First-principles data

When CaTi2O5 (space group Pmmn) is calculated with PBEsol, the volume is 12.7 Å³ per atom.
When NaCdI3 (space group C2/m) is calculated with SevenNet-0+D3(BJ) (machine-learned potential), the volume is 35.3 Å³ per atom.
We ran OFR2 on ScTiB4 (space group P6/mmm) and found that its volume is 9.2 Å³ per atom.
When Zn2F3I (space group Cm) is calculated with optB88-vdW+U, the volume is 21.3 Å³ per atom.
We ran r2SCAN on BiScS3 (space group P2_1/m) and found that its volume is 25.8 Å³ per atom.
When NbCo (space group Pmma) is calculated with r2SCAN, the volume is 13.9 Å³ per atom.
We ran LDA on LiSrBi (space group P6_3/mmc) and found that its volume is 27.3 Å³ per atom.
We ran r2SCAN on Ni3PdTl8 (space group Pm-3m) and found that its volume is 22.4 Å³ per atom.
When niobium trialuminide (space group P6_3/mmc) is calculated with vdW-DF3-opt2, the volume is 16.1 Å³ per atom.
When AgSbF6 (space group R-3) is calculated with PBEsol (remark: doubtful), the volume is 17.7 Å³ per atom. When AgSbF6 (Ia-3) is measured, the volume is 14.93 Å³/atom (diffraction).
We ran SevenNet-l3i5 (machine-learned potential) on SnSe2O6 (space group P2_1/c) and found that its volume is 16.0 Å³ per atom.
When TaAu5 (space group C2/m) (+3% biaxial strain in the (001) plane) is calculated with r2SCAN, the volume is 17.9 Å³ per atom.
We ran SevenNet-0 (machine-learned potential) on CaCu2SiS4 (space group I-42m) and found that its volume is 19.8 Å³ per atom.
When Mg2NbPd3 (space group P4/mmm) (+1% biaxial strain in the (100) plane) is calculated with HSE06, the volume is 15.9 Å³ per atom.
When ordered Ge0.5Si3.5C (space group R3m) (at 6 GPa) is calculated with r²SCAN+SOC, the volume is 15.6 Å³ per atom.
When Cd2SnSeS3 (space group Cm) is calculated with PBEsol, the volume is 26.5 Å³ per atom.